At the hybrid DFT (HSE06) level, Ba2Y2O5 [C2/m] (-1.5% uniaxial strain along [100]) shows a theoretical direct band gap of 4.476 eV.

At the rev-vdW-DF2 level, FrTl2NbS4 [I-42m, tetragonal] (uniaxial strain ∥ [110]: -1.6%) shows a theoretical direct band gap of 2.510 eV.

At the TPSSh level, Rb2PdF6 [P-3m1, trigonal] (under 5 GPa) shows a theoretical direct band gap of 3.663 eV.

When unstrained ZnTe (F-43m) is measured, the band gap is 2.28 eV (298 K). According to hybrid DFT (HSE06), ZnTe [P6422, hexagonal] (uniaxial strain ∥ [1-100]: -0.8%) has a theoretical direct band gap of 1.400 eV.

At the TPSSh level, AlBAs2 [P-4m2, tetragonal] (uniaxial strain ∥ [001]: +0.8%) shows a theoretical direct band gap of 1.382 eV.

At the HSE06+D3 level, TeCl3 [Cm] (at 4 GPa) shows a theoretical direct band gap of 3.720 eV.

According to sX-LDA, LiCuSc2Se4 [I-42m, tetragonal] has a theoretical direct band gap of 2.660 eV and a harmonic mean of the directional hole effective masses of 1.418 m0.

At the r²SCANh level, wurtzite SiGe [P63mc] (at 1 GPa) shows a theoretical direct band gap of 1.312 eV.

According to HISS+SOC, BaTlO6I [P312] has a theoretical direct band gap of 4.393 eV.

Experimentally, Ba2BiTaO6 (R-3) has a band gap of 3.2 eV (film, 40 nm, optical absorption). According to DD-RSH-CAM, Ba2BiTaO6 [C2/m] (+3% biaxial strain in the (100) plane, other dimensions held) has a theoretical direct band gap of 4.290 eV.

At the hybrid DFT (HSE06) level, RbAgCaH4 [I4mm, tetragonal] shows a theoretical direct band gap of 3.138 eV.

According to DFT (PBEsol), PbIn4P4Se [R3m, rhombohedral] has a theoretical direct band gap of 0.499 eV.

At the DD-RSH-CAM level, Ca4H6BrCl [C2/m] (+1.5% biaxial strain in the (010) plane, other dimensions held) shows a theoretical direct band gap of 3.579 eV.

According to TASK, AuAlTe2 [I-42d, tetragonal] has a theoretical direct band gap of 1.367 eV.

According to SCAN+rVV10, Cd2Mg2S3Se [R3m, rhombohedral] has a theoretical direct band gap of 2.164 eV.

According to hybrid DFT (HSE06), ScInGaN3 [P3m1] (at 3 GPa) has a theoretical direct band gap of 3.000 eV.

Experiment gives unstrained MgGeO3 (Pbca) an optical gap of 5.68 eV (polycrystal, 295 K, diffuse reflectance). At the HISS level, MgGeO3 [P21/m, monoclinic] (+3.6% biaxial strain parallel to (001), zero out-of-plane strain) shows a theoretical direct band gap of 6.131 eV.

According to HSE03+SOC, FrLaO2 [P63/mmc, hexagonal] (at the lattice parameters of FrYO2) has a theoretical direct band gap of 3.700 eV.

According to hybrid DFT (HSE06), InGa2Sb3 [I-4m2] has a theoretical direct band gap of 0.484 eV.

According to HLE17, InAu2AsS4 [P1, triclinic] has a theoretical direct band gap of 1.994 eV.

In the lab, GaSe (P63mc) shows a band gap of 3.5 eV (film, 1 layer, 77 K, scanning tunnelling spectroscopy). According to evGW0@r²SCAN, δ-GaSe [P63mc] (+1% uniaxial strain along [11-20]) has a theoretical direct band gap of 2.118 eV.

Experimentally, ScPb2NbO6 (alloy, Pm-3m) has a band gap of 3.2 eV (optical absorption edge). According to hybrid DFT (HSE06), ScPb2NbO6 [Amm2, orthorhombic] has a theoretical direct band gap of 3.853 eV.

Experiment gives Al0.40Ga0.60As (alloy, F-43m) a band gap of 1.92 eV (film, 296 K, band-edge photoluminescence peak energy, composition by AES). At the hybrid DFT (HSE06) level, Ga3Al2As5 [R3m] shows a theoretical direct band gap of 1.707 eV.

At the DFT (PBEsol) level, CdZn3S3Se [R3m, rhombohedral] (at the lattice parameters of MgZn3S3Se) shows a theoretical direct band gap of 1.287 eV.